Calculated properties

With r2SCAN+D3, we obtain for kagome FeGe an energy of formation of -0.01 eV/atom.
Calculations on Bi2 Ca1 in Cmcm, orthorhombic with vdW-DF-cx yield an energy of formation of -0.61 eV/atom.
With PET-OMATPES (a learned potential that was trained on r2SCAN), at its own relaxed structure and not DFT's, we obtain for β-K3AlF6 in I4/m an energy of formation of -3.47 eV/atom. Experimentally, K3AlF6 (I41/a) has a formation enthalpy of -3326.3 kJ/mol (298 K).
Calculations on marcasite-type RuP2 with RPBE yield an energy of formation of -0.57 eV/atom.
With r2SCAN+rVV10, corrected for spin-orbit coupling, we obtain for Ba2 Ga1 Te5 Y1 in Cmc2_1, orthorhombic an energy of formation of -1.54 eV/atom.
Calculations on La4 Ni3 O10 in Cmce, orthorhombic with vdW-DF-cx yield an energy of formation of -2.52 eV/atom.
With PBE, we obtain for NbI5 in P-1 an energy of formation of -0.45 eV/atom. Measurements on NbI5 (phase not stated) find a formation enthalpy of -270.7 kJ/mol, or -0.46761 eV/atom (298 K).
With r2SCAN+D4, we obtain for gamma-Si3N4 in Fd-3m, cubic an energy of formation of -1.21 eV/atom. In experiments on it, the formation enthalpy is -776 kJ/mol (powder, oxide melt drop solution calorimetry).
With HSE06, we obtain for Sr5Nb4O15 in P-3c1 an energy of formation of -3.03 eV/atom.
Calculations on delta-MoN in P6_3mc, hexagonal with BEEF-vdW yield an energy of formation of -0.32 eV/atom. Measurements on MoN (phase not stated) find a formation enthalpy of -70 kJ/mol, or -0.363 eV/atom.
Calculations on Cd1 Cu3 O12 Ti4 in Im-3, cubic with r2SCAN+D4 yield an energy of formation of -2.38 eV/atom.
Calculations on L12 FeNi3 in Pm-3m, cubic with HSE06 yield an energy of formation of -0.24 eV/atom.